We ran HISS on BiIn2Sb [P-4m2] and found that its cell volume per atom is 35.9 Å^3/atom.

We ran rVV10 on BiSb3Te6 [Pm] and found that its cell volume per atom is 34.7 Å^3/atom.

When inverse perovskite InLa3O is calculated with r2SCAN+SOC, the cell volume per atom is 26.3 Å^3/atom.

When Zn2MgO3 [Imm2] is calculated with r²SCAN, the cell volume per atom is 11.8 Å^3/atom.

In experiments on AuCaP (P63/mmc), the volume is 20.47 Å³/atom (diffraction). We ran PBEsol on AuCaP [P63/mmc] and found that its cell volume per atom is 20.2 Å^3/atom.

We ran PET-OMat-S (machine-learned potential) on W3NbC2N2 [Pmm2] and found that its cell volume per atom is 10.7 Å^3/atom.

When InAl4NPAs3 [Cm] is calculated with LC-ωPBE, the cell volume per atom is 19.8 Å^3/atom.

When PtRhCaO6 [P312] is calculated with r2SCAN+rVV10, the cell volume per atom is 12.6 Å^3/atom.